Simulation summary

CeCoIn$_{5}$ (P4/mmm, #123) by LAK -> mean atomic volume 25 Å^3/atom [measured: volume = 22.80 Å³/atom (diffraction)]
La3Te4 (I-43d) by LAK -> formation energy per atom -1.7 eV/atom
Sr$_{2}$CuO$_{2}$Br$_{2}$ (I4/mmm, #139) by r2SCAN+rVV10 -> spin magnetic moment μ$_{S}$ on the copper atom 0.50 μ_B
cobalt triphosphide (Im-3, #204) by r2SCAN0 -> calculated minimum direct band gap 1.28 eV